Simulation summary

crystal & symmetry & case & theory & remark & me* [m_0] & expt. \\
\hline
smithsonite (ZnCO₃) & R3̄c, #167 & - & MS2 & - & 0.67 & - \\
HfSnO₄ & I4₁md, #109 & - & DFT-PBEsol & - & 0.32 & - \\
zinc-blende GaP & F4̄3m, #216 & -1% biaxial strain in the (001) plane & DFT-PBEsol & - & 0.31 & GaP (F-43m): electron mass = 0.25 m_e (n-type, cyclotron mass, B along [100], pulsed-field cyclotron resonance) \\
MgGeN2 & P3m1 & - & DFT-r2SCAN & - & 0.16 & - \\
periclase (MgO) & - & -0.8% uniaxial strain along [001] & PBE+D3 & - & 0.35 & - \\
ScInN2 & R3m & - & vdW-DF-C09 & - & 0.20 & - \\
PbMg₂N₂ & P3̄m1, #164 & on the lattice of CaMg2N2 & DFT-r2SCAN & doubtful: the gap is so narrow that the bands may be inverted & 0.40 & - \\
CaF₂ & Fm3̄m, #225 & -2% biaxial strain in the (001) plane & r²SCAN+rVV10 & - & 0.57 & - \\
Cs₄ClF₃ & Pm3̄m, #221 & - & DFT (LDA) & - & 2.19 & - \\
Nb3VFe4Sb4 & P-43m & - & DFT-PBEsol & - & 0.40 & - \\
zinc-blende ZnS & F4̄3m, #216 & -3% uniaxial strain along [001] & DFT-PBEsol & - & 0.17 & unstrained ZnS (F-43m): electron mass = 0.2 m_e (infrared cyclotron resonance in pulsed fields) \\
beta-NaN₃ & - & +3% uniaxial strain along [11-20] & DFT-PBEsol & doubtful: the cells may differ in a second way, such as a distortion that only some of them made, so their differences needn't come from the stated change & 1.05 & - \\